Calculated properties

CrB-type PtNd, (010) face by BEEF-vdW, on RPBE's structures → adsorption energy of O by BEEF-vdW -1.47 eV
zinc blende CdSe by r2SCAN+rVV10 → shear modulus 14 GPa, Young's modulus 40 GPa [lab value: CdSe (F-43m): Young's modulus = 53 GPa (film, on GaSb (211)B substrate, nanoindentation); CdSe (P63mc): shear modulus = 15 GPa (polycrystal, 298 K)]
TiMg in P4/nmm, #129 by r²SCAN → elongation of the equilibrium shape 1, flatness of the equilibrium shape 1.247, share of the equilibrium shape on its main form of face 29 %, mean surface energy of the equilibrium shape 1.11 J/m², formation energy of a 5 nm particle 0.235 eV per atom, sphericity of the equilibrium shape 0.92
Te₂SO₇ in Pmn2₁, #31 by HSE → computed least direct gap 5.03 eV, computed band gap with spin-orbit coupling 4.80 eV
InAs in P4/nmm, #129 by r2SCAN+rVV10 → shear modulus 19 GPa, Young's modulus 51 GPa [lab value: InAs (F-43m): shear modulus = 29.5 GPa (isotropic average of measured elastic constants), Young's modulus = 74 GPa]
SrAg2SnS4 in I222 by r²SCAN → electronic permittivity by r2SCAN 6.24
Bi₁₂SiO₂₀ in I23, #197 by DD-r2SCANH with spin-orbit coupling → computed band gap 3.7 eV [lab value: band gap = 3.25 eV (single crystal, spectroscopic ellipsometry)]
LuBiTe3 in R-3m, (0001) surface by r2SCAN+rVV10 → surface energy 0.1 J/m2
ZnBaB₂O₅ in C2, #5 by r²SCAN → density 4.27 g/cm³, energy above competing phases 3 meV/atom, cohesive energy 5.96 eV/atom
YFe2Si2 in I4/mmm, (105) surface by r²SCAN → surface energy 1.8 J/m2
NiLa₂Sb in Pnma, #62, (102) face by r2SCAN+rVV10 → surface energy 1.1 J/m2
InAg₈La₇O₁₆ in R3̄m, #166 by B3LYP → volume 20 Å³/atom